formula; space group; case; theory; result; experiment
Ti2AgAu; P2/m; 4 + 4 superlattice; r²SCAN; "density 9.767 g/cm³; mean distance to the nearest neighbour 2.830 Å; lattice constant a 4.974 Å; lattice constant b 2.955 Å; lattice constant c 18.54 Å; β of the conventional cell 90.10 °"; -
BaPtGaSn2; I4mm; -; r²SCAN; volume 25.2 Å³ per atom; -
PdTe2 (palladium ditelluride); P-3m1; -; HSEsol; calculated band gap 0.00 eV; band gap 0 eV (a metal, no gap)
HfNbPt2Si2; Pmn21; -; GGA-PBEsol; density of states within about 0.4 eV of the Fermi level 0.454 states/eV per atom; -